Calculated properties

crystal, space group, case, method, cell volume per atom [Å3/atom], measured
Sn2Ge2SSe3, I4/mmm, -, GAM, 27, -
Na2WBr6, Fm-3m, -, BEEF-vdW, 31, -
Y4Hf3Zr3O18, Cm, at 5 GPa, MS2, 14, -
V4Mo3Mn2, P-3m1, at 8 GPa, PBEsol, 13, -
Au5Pd, P4/mmm, -, r2SCAN+rVV10, 17, -
calcite-type MnCO3, -, +2% uniaxial strain along [0001], MACE-MPA-0 (machine-learned potential), 11, "unstrained MnCO3 (R-3c): volume 10.29 Å³/atom (295 K, diffraction)"
BaSbH, P1, +3% biaxial strain in the (010) plane, SevenNet-0 (machine-learned potential), 30, -
SrAuCu4, P-6m2, -, PBEsol, 17, -
Na2SiSTe2, I4mm, -, PET-OMat-S (machine-learned potential), 29, -
Y3AgCd2, P-3m1, -, MACE-MPA-0 (machine-learned potential), 26, -
MgLaAgGa2, I-4m2, -, PBEsol, 21, -
ZnInAsSe, R3m, +1.5% biaxial strain in the (0001) plane, r2SCAN, 26, -
UFeGa, P-62m, +1.6% uniaxial strain along [0001], MACE-MPA-0 (machine-learned potential), 16, -
wurtzite SnC, P6_3mc, -, PBEsol, 16, -
SnGe7, P-4m2, -, PET-OMat-S (machine-learned potential), 25, -
Ti8W, I4/mmm, -, HSE06, 17, -